Simulation summary

1. Cd1 Hg1 Se4 Zn2 (P3m1): HSE06 cell volume per atom 26.1 A^3/atom
2. Cu1 Mo2 Pt1 (Pmm2): LDA (remark: doubtful: it includes the strain energy of another functional's geometry) E_f -0.07 eV/atom
3. Cd1 S1 (R3m): PBEsol theoretical electronic band gap 1.07 eV; vs expt.: Cd1 S1 (P63mc): band gap 2.42 eV
4. I6 K3 Y1 (R-3): PBEsol average electronic part of the relative permittivity 3.259, long-wavelength index of refraction (isotropic average) 1.805, Δn (ne − no) 0.051
5. Ga5 P4 Sb1 (Imm2), +1% biaxial strain in the (100) plane, other dimensions held: GFN1-xTB (tight binding) ΔE vs. the undeformed cell 2.328 meV/atom, mean in-plane stress σ∥ (positive = tensile) 1.531 GPa
6. Ca1 La2 O6 Sn1 (R3): PBEsol electron effective mass 0.62 m0
7. Hg1 Pb2 Se4 Sn1 (P2/m): PET-OMAD-S (machine-learned potential) bulk modulus 53 GPa
8. Se3 Ti2 (R-3c): PET-OMat-S (machine-learned potential) E_f -1.11 eV/atom
9. I4 K2 Rb1 Tl1 (P2/m): AK13 theoretical lowest direct band-gap energy E_dir 5.264 eV
10. Ga1 S1 (R-3m), +1.5% shear strain between [11-20] and [0001]: HSE06+D3 theoretical lowest direct band-gap energy E_dir 2.682 eV, ΔE vs. the undeformed cell 0.104 meV/atom, shear stress 0.088 GPa; vs expt.: Ga1 S1 (3-layer polytype, R-3m): band gap 2.55 eV (film, room-temperature photoluminescence)
11. AlTaO4 (Cmmm), on the lattice of GaTaO4: HSE06 theoretical electronic band gap 3.49 eV
12. K2 Na1 Sc3 Se6 (Cm): MACE-MPA-0+D3(BJ) (machine-learned potential) cell volume per atom 24.8 A^3/atom